| Compound | Symmetry | Case | Functional | Remark | Atomic volume [Å³/atom] | experimental value |
|---|---|---|---|---|---|---|
| YAu2Tl | Fm-3m | at 1.5 GPa | DFT (LDA) | - | 20.1 | - |
| BST50 | P4/mmm | uniaxial strain ∥ [001]: +0.75% | DFT-PBE | - | 12.7 | - |
| TiS2 | P-3m1 | - | rev-vdW-DF2 | - | 18.7 | volume = 19.14 Å³/atom (diffraction) |
| Ba<sub>2</sub>RuTaO<sub>6</sub> | Fm-3m | - | PET-OMat-S (machine-learned potential) | - | 13.7 | - |
| PbRuO<sub>3</sub>Se | Amm2 | - | SevenNet-l3i5 (machine-learned potential) | doubtful: it relaxed to a cell whose proportions differ from the given one's by over 8% | 16.5 | - |
| LiAgCl2 | Pmn21 | - | DFT-r2SCAN | - | 23.2 | - |
| Sc<sub>2</sub>TaNbN<sub>4</sub> | P3m1 | -1.2% (11-20) biaxial strain | PET-OMat-S (machine-learned potential) | - | 10.8 | - |
| Co<sub>6</sub>Ir | P-3m1 | - | PET-OMat-S (machine-learned potential) | - | 11.6 | - |
| Zr<sub>5</sub>TiN<sub>6</sub> | Pmmm | -2% (001) biaxial strain | PET-OMat-S (machine-learned potential) | - | 11.5 | - |
| SnGeSi<sub>6</sub> | R3m | at p = 3 GPa | DFT-r2SCAN | - | 21.4 | - |
| cesium silver iron chloride | P4/mmm | - | SevenNet-0 (machine-learned potential) | - | 28.0 | - |
| La2PbSnO6 | R-3 | - | DFT-PBEsol | - | 15.9 | - |